Q: What does HSEsol give for Ti2In in No. 63?
A: The density of states N(E) averaged over approximately EF ± 0.2 eV is 0.500 states/eV per atom.

Task: estimate the r2SCAN+rVV10 result for Pb2P2Te5 in No. 164.
Answer: ρ_calc 7.066 g cm⁻³, mean nearest-neighbour distance 2.951 Å, a 4.181 Å, length of lattice vector c 17.30 Å and mean bond length between the Pb site and its 6 nearest neighbours 3.188 Å

Task: estimate the r2SCAN meta-GGA result for HfSeH2 in R3m.
Answer: lowest Γ-point phonon frequency excluding acoustic modes (imaginary reported as negative) 168.4 cm⁻¹

Q: What does r2SCAN+D3(BJ) give for Rb2SiF2Cl4 in No. 12 (remark: doubtful: it includes the strain energy of another functional's geometry)?
A: The enthalpy of formation is -2.3 eV per atom.

Task: estimate the r2SCAN meta-GGA result for ScInAlN3 in No. 156 (-1% (0001) biaxial strain).
Answer: V/N 11 Å³/atom

Task: estimate the rev-vdW-DF2 result for RuB in No. 187.
Answer: V/N 10 Å³/atom

Q: What does MS0 give for MgBeZn4S6 in No. 156?
A: The enthalpy of formation is -1.0 eV per atom.

Q: What does MACE-MPA-0 (machine-learned potential) give for ZrRhPdAu in No. 47 (remark: without LO-TO splitting)?
A: The ω_max(Γ) is 187 cm⁻¹.

Q: What does r2SCAN+D3(BJ) give for InGa3Se4I4 in No. 1?
A: The mean bond length at the In site for 4-fold coordination is 2.652 Å.

Q: What does DFT (PBEsol) give for Ru2Ni2GeSi in No. 99?
A: The (ρλ)_ab is 9.383 10⁻¹⁶ Ω m² and the product of resistivity and electron mean free path along the c direction is 14.44 10⁻¹⁶ Ω m².

Task: estimate the HSE06 hybrid DFT result for MgGeO3 ilmenite (under uniaxial strain of -1% in the [0001] direction).
Answer: theoretical Eg (direct) 6.044 eV
Experimentally, unstrained MgGeO3 (Pbca) has an optical gap of 5.68 eV (polycrystal, 295 K, diffuse reflectance).

Q: What does PBEsol+D3(BJ) give for GeSe2 in C2221?
A: The theoretical E_gap is 1.1 eV.
When GeSe2 (amorphous) is measured, the optical gap is 2.1 eV (298 K).

Task: estimate the TPSSh result for BeCdSn2As4 in I-4.
Answer: theoretical E_gap 0.7 eV

Q: What does DFT-LDA give for Y2SiSe in No. 123?
A: The elastic-constant Debye temperature TD is 364.3 K.

Task: estimate the DFT (PBEsol) result for Fr2MoAgBr6 in No. 225.
Answer: largest atomic spin magnetic moment 2.266 Bohr magnetons, Poisson's ratio (Voigt–Reuss–Hill average) 0.334, longitudinal sound speed in the polycrystalline material 2.751 km/s, polycrystalline transverse sound velocity 1.373 km/s and elastic-constant Debye temperature TD 145.5 K

Task: estimate the r2SCANh result for Li2MgZnH6 in No. 146 (12 GPa).
Answer: V/N 7 Å³/atom